Calculated properties

ordered Hf0.5Zr0.5Br4 (P2, No. 3) by LDA (remark: doubtful) → conduction-band effective mass 4.33 m₀
Mo2SiGe (P21), (100) surface, 14.8 Å film by GGA-PBE → E_surf 1.81 J/m^2
ordered Sn0.5Ge0.5O2(0 0 1) slab (P2_1/c, No. 14), 9.9 Å thick film by HSE06@PBE → valence band maximum below the vacuum level 8.86 eV
orthorhombic GeSe, two-dimensional structure, 2L by rev-vdW-DF2 → calculated VBM–CBM gap 1.00 eV [measured: GeSe (Pnma): band gap = 1.26 eV (nanostructure, 4 layers, diffuse reflectance)]
WC-type NbN (P-6m2), (11-20) surface, 5.9 Å film by GGA-PBEsol → vacuum work function 4.07 eV [measured: NbN (phase not stated): work function = 3.92 eV]
NaLiNb2O6 (R3, No. 146) by GGA-PBEsol → ε_∞ (isotropic average) 5.365, mean long-wavelength refractive index 2.316, optical anisotropy Δn (n_e − n_o) -0.058
Pt3SSe5 (P3m1, No. 156), Se-site Cl (Cl_{Se}) (site 4 of 5), 5% Cl-doped by r²SCAN → electronic density of states near the Fermi level (within about 0.4 eV) 0.250 states/eV per atom
CoFe, film with its surfaces parallel to the (001) planes, roughly 8 Å in thickness, corresponding to a {110} face of the cubic parent by LDA → total magnetic moment per atom 2.15 μB per atom
ordered Ga0.5Al0.5Sb (Cm, No. 8), neutral Al-on-Sb antisite (Al_{Sb}) (next to 1 Al and 3 Ga), -1% biaxial (11-20) strain, 32-atom supercell, elemental reference states by LDA (remark: doubtful: it includes the strain energy of another functional's geometry) → formation energy E_f 1.82 eV
ordered In0.5Ga0.5Te (P6_3mc, No. 186), two-dimensional structure, 3L by PBEsol+D4 (remark: doubtful) → electron affinity 4.22 eV
body-centered tetragonal ZnO by GGA-PBE → unit-cell parameter a 5.623 Å, c-axis lattice parameter 3.287 Å, volumetric mass density 5.201 g/cm3, nearest-neighbor distance averaged over all atoms 1.971 Å, Zn–neighbour distance averaged over the 4 closest atoms 2.006 Å [measured: ZnO (P63mc): density = 5.606 g/cm³ (bulk)]
rhombohedral V2O3(0001) slab, 9.5 Å thick film by PET-OMat-S (machine-learned potential) → E_surf 1.32 J/m^2
ThPt2Si2 (P4/nmm, No. 129) by LDA → calculated VBM–CBM gap 0.00 eV
Ga3As2Sb(11-20) slab (P3m1, No. 156), 8.4 Å thick film by GGA-PBE → E_surf 0.46 J/m^2
Fe4SbAs3S4 (P1, No. 1) by GGA-PBEsol → volumetric mass density 6.691 g/cm3, nearest-neighbor distance averaged over all atoms 2.236 Å, unit-cell parameter a 5.663 Å, b-axis lattice constant 5.747 Å, c-axis lattice parameter 5.757 Å, Sb–neighbour distance averaged over the 4 closest atoms 2.462 Å
rutile MgF2(0 0 1) slab, 7.5 Å thick film by HSE06@PBE → valence band maximum below the vacuum level 9.59 eV
MgCrPCl (Pmm2, No. 25) by SevenNet-l3i5 (machine-learned potential) → atomic volume 22.9 Å³ per atom
BaPb (Cmcm, No. 63) by GGA-PBEsol → electronic density of states near the Fermi level (within about 0.2 eV) 0.432 states/eV per atom
TiRuNiAl(1 1 0) slab (P4mm, No. 99), 6.4 Å thick film by LDA → electronic density of states near the Fermi level (within about 0.2 eV) 0.490 states/eV per atom
α-quartz GeO2 by r2SCAN+D3(BJ) → calculated VBM–CBM gap 3.86 eV [measured: band gap = 6.6 eV (hexagonal, quartz type)]
Pt3Se4Te2 (P3m1, No. 156), Te-site Bi (Bi_{Te}) (site 1 of 2), 1 in every 8 substituted by PBE+D3(BJ) → unit-cell parameter a 3.875 Å, c-axis lattice parameter 14.66 Å, ⟨d_NN⟩ (dopant site, 3-fold coordination) 2.747 Å, per-atom volume change ΔV/V_0 0.342 %
CdHg4S5 (Imm2), (100) surface, 6.2 Å film by HSE → valence band maximum below the vacuum level 6.19 eV
RuNiCu2Al4 (Cmmm, No. 65), Cu-site Pd (Pd_{Cu}), 25% Pd-doped by LDA → electronic density of states near the Fermi level (within about 0.4 eV) 0.373 states/eV per atom
Li4AuCuSb2(11-20) slab (R3m, No. 160), 6.8 Å thick film by PET-MAD-S 1.6 (machine-learned potential) → E_surf 0.55 J/m^2
Cd4MgZn3Te8 (I-4m2, No. 119) by GGA-PBEsol → atomic volume 31.4 Å³ per atom
Al2TeSe (P3m1), Sb substituting for Te (site 1 of 2), 1 in 8 by HSE → calculated widest DOS gap near the Fermi level E_F 0.992 eV, calculated HOMO-LUMO gap 0.000 eV
Cd2PCl (R3m, No. 160), neutral vacancy on the Cl sublattice (V_{Cl}), pure-element reservoirs, 28-atom supercell by MACE-MPA-0+D3(BJ) (machine-learned potential) → formation energy E_f 2.56 eV
1T-HfSe2 (P-3m1, No. 164), two-dimensional structure, 4L by HSE06@PBE → calculated VBM–CBM gap 1.13 eV [measured: bulk HfSe2 (P-3m1): band gap = 1.13 eV]
CoNi2Si6(1 0 0) slab (I4/mmm, No. 139), 7.6 Å thick film by GGA-PBE (remark: doubtful: it includes the strain energy of another functional's geometry) → E_surf 1.40 J/m^2
Na2Ti2Sb2O (I4/mmm, No. 139), Na-site Mg (Mg_{Na}), 25% Mg-doped by GGA-PBEsol → electronic density of states near the Fermi level (within about 0.4 eV) 0.511 states/eV per atom
rock-salt NaCl(1 1 0) slab (Fm-3m, No. 225), 8.1 Å thick film by HSE06@PBE → calculated smallest valence-to-conduction band gap at the same k-point 5.600 eV [measured: bulk NaCl (Fm-3m): band gap = 8.81 eV]
ScLuO3 (C2/m) by GGA-PBEsol → atomic volume 12.0 Å³ per atom